Calculated properties

crystal	space group	case	measured	functional	remark	result
GaIn7Se5Te3	P3m1	neutral Va_Se defect (site 2 of 5), vs. pure elements, 48 atoms/cell	-	r²SCAN+D4	doubtful: it includes the strain energy of another functional's geometry	E_f 2.84 eV
NiPtZr2	Pmn21	-	-	HSE06	-	near-Fermi-level density of states (DOS, window half-width ≈ 0.4 eV) 0.575 states/eV per atom
WAs2	C2/m	V substituting for W, 1 in 12	-	TM	doubtful: it includes the strain energy of another functional's geometry	substitution energy -1.16 eV
SbSc2Te (11-20) surface	P63/mmc	8.2 Å thin film	-	HSE12s	doubtful: it includes the strain energy of another functional's geometry	specific surface energy 0.91 J/m^2
GaPdZr2	P4/mmm	-	-	AM05	-	enthalpy of formation -0.62 eV atom⁻¹
SnGeSi2O8	P1	-	-	MACE-MPA-0+D3(BJ) (machine-learned potential)	-	K0 15 GPa
AsGa2P	P-4m2	neutral Va_As defect, calculated in a cell of 32 atoms	-	r²SCAN	-	average nearest-neighbor outward relaxation at the defect site -0.166 Å; maximum host-atom displacement 0.221 Å
PtV2 (001) surface	Fmmm	17.6 Å thin film	-	HSE06	-	work function 4.61 eV
InGa5PAs5	Pm	Zn substituting for Ga (site 4 of 5), 1 in 10	-	HSE06	-	substitution energy 1.03 eV
Ba3V2O3S4	P63	-	-	LDA	-	near-Fermi-level density of states (DOS, window half-width ≈ 0.4 eV) 0.294 states/eV per atom; near-EF spin polarization 65.64 %; largest on-site spin moment 1.418 μ_B
La2PdZn	P21/m	Al_Zn defect, 1 out of 8	-	r²SCAN+SOC	doubtful: it includes the strain energy of another functional's geometry	substitution energy 0.02 eV
Al6NiTi (010) surface	C2/m	7.8 Å thin film	-	r²SCAN	doubtful: it includes the strain energy of another functional's geometry	specific surface energy 1.47 J/m^2
Mo13Ta2	P-1	neutral Va_Mo defect (site 4 of 7), Mo-rich limit, 30-atom supercell	-	PET-OMat-S (machine-learned potential)	-	E_f 3.31 eV
Sc2Cu2Zn3	C2/m	-	-	PBEsol	-	K0 102 GPa
Al2NiSr	R-3m	-	-	HSE06	-	calculated energy gap 0.00 eV
α-TeO2	P41212	(101) surface, 8.1 Å film	-	LDA	doubtful: it includes the strain energy of another functional's geometry	specific surface energy 0.53 J/m^2
CoIrSiTi	F-43m	-	-	PBEsol+DMFT	not the ground state	largest long-lived d-shell local moment in the paramagnetic state 1.344 μ_B; largest instantaneous d-shell magnetic moment 1.685 μ_B
Ge2Sn	Pmm2	Bi_Sn defect (site 2 of 4), 1 out of 8	-	r²SCAN	-	substitution energy 0.82 eV
HfNi8Ti	P4/m	-	-	PBEsol	-	enthalpy of formation -0.31 eV atom⁻¹
HInSnSr	P3m1	-	-	HSE06	-	calculated energy gap 0.79 eV
MgScPd4Ga2	R-3m	-	-	SevenNet-0 (machine-learned potential)	-	enthalpy of formation -0.79 eV atom⁻¹
ceria (CeO2)	-	-	volume 13.18 Å³/atom (298 K, diffraction)	PBEsol	-	mean atomic volume 13.1 Å^3/atom
Ni2CuIn	I4/mmm	-	-	r²SCAN	-	enthalpy of formation -0.07 eV atom⁻¹
L21 AlNbRu2	-	Si_Al defect, 1 out of 8	-	HSE12s	-	near-Fermi-level density of states (DOS, window half-width ≈ 0.4 eV) 0.156 states/eV per atom